Simulation summary

With DFT (PBE), we obtain for Au₂ScGaSe₄ (space group No. 164) (remark: without LO-TO splitting) a highest optical phonon frequency at Γ of 287 cm^-1.

With SevenNet-l3i5 (machine-learned potential), we obtain for PdNi (space group No. 59) a formation energy per atom of 0.0 eV per atom.

With PBE+U+D3, we obtain for AgCu3OS (space group R3m) a harmonic average of the effective mass of holes over crystal directions of 0.553 m_0, a shear modulus (VRH average) of 7.05 GPa, an isotropic Young's modulus in the Voigt–Reuss–Hill (VRH) scheme of 20.38 GPa, a second-order elastic constant C11 of 67.89 GPa and a second-order elastic constant C12 of 50.85 GPa.

With DFT (PBEsol), we obtain for MgLu2TiO6 (space group P4/mmm) a density ρ of 7.831 g cm⁻³, an average nearest-neighbor distance of 2.014 Å, a length of lattice vector a of 3.775 Å, a unit-cell parameter c of 7.710 Å and an average distance from the Lu site to its 12 nearest neighbors of 2.699 Å.

Calculations on Ba₂ZrTiO₆ (space group No. 123) (at 4 GPa) with DFT (PBEsol) yield a m_e* of 0.66 m_0.

With HSEsol, we obtain for Y₂ScIn₃N₆ (space group No. 5) (+1.6% uniaxial strain along [001]) a calculated band gap E_g of 2.2 eV.

With DFT-LDA, we obtain for Y₂GaAlN₄ (space group No. 25) a m_e* of 0.58 m_0.

Calculations on L12 Pt₃Sn with revPBE yield a density of states N(E) averaged over approximately E_F ± 0.2 eV of 0.312 states/eV per atom and a mean Fermi speed of 2.982 10⁵ m/s.

With DFT (PBE), we obtain for LiAgH₂O₂ (space group No. 28) (at 6 GPa) a harmonic average of the effective mass of holes over crystal directions of 1.418 m_0.

With WC, we obtain for Cs2LiAlI6 (space group P4/mmm) a cell volume per atom of 37 Å³ per atom.

Calculations on Fe (space group Im-3m) with DFT-LDA yield a cell volume per atom of 10 Å³ per atom. Experimentally, Fe (Im-3m) has a volume of 11.64 Å³/atom (10 K, diffraction).

Calculations on zinc blende SiGe with DFT (PBE) yield a density ρ of 3.784 g cm⁻³, an average nearest-neighbor distance of 2.430 Å, a length of lattice vector a of 5.612 Å and a closest interatomic contact involving silicon of 2.430 Å.

Calculations on MgCd₂ZnSe₄ (space group No. 6) with DFT (PBE) yield a calculated band gap E_g of 1.0 eV.

With MACE-MPA-0 (machine-learned potential), we obtain for Cs₂PdI₆ (space group No. 225) (-1% uniaxial strain along [110]) an energy difference ΔE with respect to the unstrained lattice of 0.096 meV per atom and a σ (uniaxial, tension positive) of -0.070 GPa.

Calculations on LiAl₃ (space group No. 139) with DFT (PBE) yield a density ρ of 2.227 g cm⁻³, an average nearest-neighbor distance of 2.851 Å, a length of lattice vector a of 4.032 Å, a unit-cell parameter c of 8.063 Å and an average distance from the Li site to its 12 nearest neighbors of 2.851 Å.

Calculations on Cd3Ga2O6 (space group R3m) (+3% uniaxial strain along [11-20]) with DFT (PBE) yield a calculated band gap E_g of 0.0 eV.

Calculations on La3Re2O10 (space group C2/m) (-2.25% biaxial strain in the (001) plane) with DFT (PBE) yield a DOS spin polarization near E_F of 7.88 %, a maximum local spin moment of 0.198 μB, an energy difference ΔE with respect to the unstrained lattice of 8.267 meV per atom and a direction-averaged in-plane stress σ_ip (positive for tension) of -4.205 GPa.

Calculations on Fe4N (space group Pm-3m) with PET-OMat-S (machine-learned potential) yield a lowest q = 0 optical phonon frequency ν_opt (minus sign if imaginary) of 139.4 cm^-1.

Calculations on InAl₂N₃ (space group No. 156) (-1% uniaxial strain along [1-100]) with DFT (PBEsol) yield an energy difference ΔE with respect to the unstrained lattice of 0.941 meV per atom and a σ (uniaxial, tension positive) of -2.346 GPa.

Calculations on NbPBr (space group No. 187) with DFT-LDA yield a formation energy per atom of -0.6 eV per atom.

With PBE+SOC, we obtain for VW₃ (space group No. 65) a density of states N(E) averaged over approximately E_F ± 0.2 eV of 0.460 states/eV per atom.

Calculations on Na2MnF6 (space group Fm-3m) with DFT (PBEsol) yield a shear modulus (VRH average) of 12.63 GPa, an isotropic Young's modulus in the Voigt–Reuss–Hill (VRH) scheme of 33.06 GPa, a second-order elastic constant C11 of 44.17 GPa, a second-order elastic constant C12 of 21.08 GPa, a second-order elastic constant C44 of 13.42 GPa and a maximum local spin moment of 2.698 μB.

With DFT (PBE), we obtain for PtAgCu₄ (space group No. 6) (+1% biaxial strain in the (001) plane, other dimensions held) a density of states N(E) averaged over approximately E_F ± 0.2 eV of 0.292 states/eV per atom.

Calculations on Rb₃TiF₇ (space group No. 127) (+1% biaxial strain in the (001) plane, other dimensions held) with SevenNet-l3i5 (machine-learned potential) yield an energy difference ΔE with respect to the unstrained lattice of 0.518 meV per atom and a direction-averaged in-plane stress σ_ip (positive for tension) of 0.427 GPa.

Calculations on WMo₃Se₈ (space group No. 187) with GFN1-xTB (tight binding) (remark: doubtful: it relaxed to a cell whose proportions differ from the given one's by over 8%) yield a cell volume per atom of 20 Å³ per atom.

With DFT (PBE), we obtain for Sr2RuSnO6 (space group P4/mmm) (remark: doubtful: it includes the strain energy of another functional's geometry) a formation energy per atom of -1.9 eV per atom.

With DFT (PBE), we obtain for PdNi3Si4 (space group Pm) (+1.2% uniaxial strain along [001]) a density of states N(E) averaged over approximately E_F ± 0.2 eV of 0.273 states/eV per atom.

Calculations on ZnWO4 (space group P2/c) with DFT-LDA yield a calculated band gap E_g of 2.8 eV.

With GW (G₀W₀@PBEsol), we obtain for GeSi2 (space group P-3m1) (-2% biaxial strain in the (0001) plane) a calculated minimum direct band gap of 2.091 eV.

With DFT (PBEsol), we obtain for HfWO₅ (space group No. 8) (+0.5% biaxial strain in the (100) plane) (remark: doubtful) a m_e* of 0.70 m_0.

Calculations on Ga₂Al₂AsP₃ (space group No. 42) with DFT (PBE) yield a formation energy per atom of -0.5 eV per atom.

With DFT (PBE), we obtain for Mg₂LaTaO₆ (space group No. 12) a calculated band gap E_g of 3.2 eV.